Calculated properties

When wurtzite AlN in P63mc (+3.38% shear strain between [0001] and [11-20]) is calculated with r²SCAN+D3(BJ) (remark: without LO-TO splitting), the maximum zone-center phonon frequency (no LO-TO splitting) is 748 cm^-1. In the lab, AlN (F-43m) shows a highest zone-centre phonon of 646 cm⁻¹ (film, infrared spectroscopic ellipsometry). When ordered In₀.₂₅Ga₀.₇₅P₀.₅Sb₀.₅ in P4̄m2 (-3% biaxial strain in the (001) plane) is calculated with r²SCAN, the lowest zone-center optical phonon frequency (negative if imaginary) is 49.76 cm^-1. When Mg₂InN in R3̄m is calculated with PET-OMat-S (machine-learned potential), the arithmetic mean of the Voigt and Reuss shear moduli is 30.21 GPa, the Young's modulus E in the Hill approximation is 78.03 GPa, the c11 is 173.2 GPa, the c12 is 61.82 GPa, the c13 is 1.79 GPa and the c33 is 115.1 GPa. When Hf₂ZnN in R3̄m (-2.4% biaxial strain in the (0001) plane) is calculated with GGA-PBEsol, the average volume per atom is 14.7 Å³ per atom. We ran MACE-MPA-0+D3(BJ) (machine-learned potential) on Na₂S in P4₂/mnm and found that its E_form is -1.05 eV per atom. As measured, Na2S (Fm-3m) has a formation enthalpy of -364.8 kJ/mol, or -1.26 eV/atom (298 K). We ran SOGGA on Ba₃Sc₄O₉ in R3̄ (+4.5% biaxial strain in the (11-20) plane) and found that its calculated E_g (direct) is 3.218 eV. When MnCoNiCd in F4̄3m is calculated with PET-OMat-S (machine-learned potential), the average volume per atom is 13.5 Å³ per atom. We ran AM05 on V₂In in I4/mmm (on the lattice of V2Al) and found that its density of electronic states g(E) within roughly 0.2 eV on either side of the Fermi level is 0.729 states/eV per atom and its mean Fermi speed is 3.276 10⁵ m/s. We ran HSE on CdIn₂GeSbAs₃ in Cm and found that its average volume per atom is 28.3 Å³ per atom. We ran SevenNet-l3i5 (machine-learned potential) on CrMo₂Pd₆Zn₃ in Cmmm (remark: not the ground state; doubtful: it relaxed to a cell whose proportions differ from the given one's by over 8%) and found that its average volume per atom is 14.9 Å³ per atom. We ran HSE12s on Ag5Sn in R32 (+2.4% biaxial strain in the (10-10) plane) and found that its strain energy per atom is 3.221 meV/atom and its mean in-plane stress σ_∥ (positive = tensile) is 1.850 GPa. When FrScTe₂ in P6₃/mmc is calculated with SG4 (remark: without LO-TO splitting), the maximum zone-center phonon frequency (no LO-TO splitting) is 242 cm^-1. When Sn₃Si₂Ge in Imm2 is calculated with r²SCAN, the hole effective mass (harmonic mean over directions) is 0.073 mₑ. We ran GGA-PBEsol on Sc2SbTe in P4/mmm and found that its bulk resistivity at room temperature is 25.4 μΩ-cm. When Fr₂TiCl₆ in Fm3̄m is calculated with PET-MAD-S 1.6+D3(BJ) (machine-learned potential), the E_form is -2.24 eV per atom. When ordered Ge₀.₅Si₀.₅C in R3m (at 20 GPa) is calculated with GGA-PBEsol, the average volume per atom is 10.6 Å³ per atom. When ordered ZrNbSi₀.₂₅Ge₀.₇₅ in I4mm is calculated with HSE, the average volume per atom is 18.4 Å³ per atom. When MgIn₂SnO₆ in R3 (+1% uniaxial strain along [1-100], other dimensions held) is calculated with r²SCAN, the strain energy per atom is 1.086 meV/atom and the longitudinal stress in uniaxial tension (+) or compression (−) is 2.886 GPa. When TiFeB₂ in Amm2 is calculated with SevenNet-l3i5 (machine-learned potential), the average volume per atom is 9.2 Å³ per atom. We ran HSE on ordered Mg₀.₂Zn₀.₈S₀.₂Se₀.₈ in I4̄m2 (+1% uniaxial strain along [001]) and found that its lowest zone-center optical phonon frequency (negative if imaginary) is 49.79 cm^-1. We ran SevenNet-l3i5 (machine-learned potential) on AuZrPO₅ in C2/c and found that its E_form is -2.13 eV per atom. We ran DD-RSH-CAM on SrCa3Te4 in Cmmm and found that its calculated bandgap energy is 2.77 eV. We ran r²SCAN+SOC on RhPt₃Zn₄ in P4/mmm (+4.5% shear strain between [100] and [001]) and found that its density of electronic states g(E) within roughly 0.2 eV on either side of the Fermi level is 0.193 states/eV per atom, its strain energy per atom is 9.247 meV/atom and its shear stress σ_s is 4.754 GPa. When calcium titanate-type MgAl₂O₄ is calculated with rev-vdW-DF2, the calculated bandgap energy is 5.32 eV. We ran rSCAN on ordered ScSb₀.₅P₀.₅ in P6₃/mmc and found that its density of electronic states g(E) within roughly 0.2 eV on either side of the Fermi level is 0.259 states/eV per atom. When IrSb2 in Fm-3m is calculated with r²SCAN, the density of electronic states g(E) within roughly 0.2 eV on either side of the Fermi level is 0.454 states/eV per atom, the mean Fermi speed is 7.245 10⁵ m/s, the directionally averaged bare plasma frequency is 5.637 eV and the mean ρ_0 × λ over crystal directions is 12.75 10⁻¹⁶ Ω m². We ran WC on Cu₂In in Fd3̄m and found that its density of electronic states g(E) within roughly 0.2 eV on either side of the Fermi level is 0.233 states/eV per atom. We ran r²SCAN on MgTlAs in P4/nmm and found that its average volume per atom is 25.5 Å³ per atom. When Nb2RhNiCu2Al2 in P-4m2 is calculated with r²SCAN+rVV10, the average volume per atom is 13.9 Å³ per atom. We ran r²SCAN on BaAg₂SnTe₄ in I222 and found that its average volume per atom is 34.9 Å³ per atom. We ran r²SCAN on SiCN2 in Pmn21 and found that its largest C–ligand distance in the first coordination shell is 1.556 Å. When H₅NCl₂ in Imm2 is calculated with PBEsol+D3(BJ), the E_form is -0.73 eV per atom.